When CrF$_2$ in Pbcn is calculated with r2SCAN+U, the cell volume per atom is 12.8 A^3/atom. In experiments on CrF2 (P21/c), the volume is 12.96 Å³/atom (diffraction).